| formula | symmetry | case | theory | remark | result | observed |
|---|---|---|---|---|---|---|
| Pb$_{2}$SSe | Pmn2$_{1}$ | - | DFT (PBE) | - | theoretical minimum direct band gap 0.252 eV | PbS0.5Se0.5 (alloy, Fm-3m): band gap = 0.33 eV (300 K) |
| (110) C1b PtMnSb surface | - | 11.0 Å film | BLYP | - | DOS within ~0.2 eV of E$_{F}$ 0.377 states/eV per atom; spin polarisation near the Fermi level 53.88 %; largest local spin magnetic moment μ$_{spin}$ 4.058 μB | - |
| W$_{2}$GeSi$_{3}$ | Pm | $\mathrm{V_{W}}^{×}$ (next to 1 Ge and 9 Si), 24-atom cell, from the pure elements | DFT-LDA | doubtful: it includes the strain energy of another functional's geometry | formation energy E$_{f}$ 3.16 eV | - |
| TaW2N3 | P-6m2 | neutral H interstitial, 24-atom cell, from the pure elements | DFT (PBE) | - | formation energy E$_{f}$ 1.70 eV | - |
| Sc$_{2}$TeSe | P3m1 | - | r2SCAN meta-GGA | - | DOS within ~0.4 eV of E$_{F}$ 0.542 states/eV per atom | - |
| (11-20) In$_{3}$PAsSb surface | P3m1 | 8.9 Å film | HSEsol | - | IP 5.32 eV | - |
| KNa2CoF6 | Fm-3m | - | DFT (PBEsol) | doubtful: the cell and its end members may not have kept one structure | alloy formation enthalpy from the Fm-3m parent compounds K$_{3}$CoF$_{6}$ and Na$_{3}$CoF$_{6}$ 111.7 meV/atom | - |
| InAgAu$_{3}$ | P3m1 | - | DFT (PBE) | - | DOS within ~0.2 eV of E$_{F}$ 0.332 states/eV per atom | - |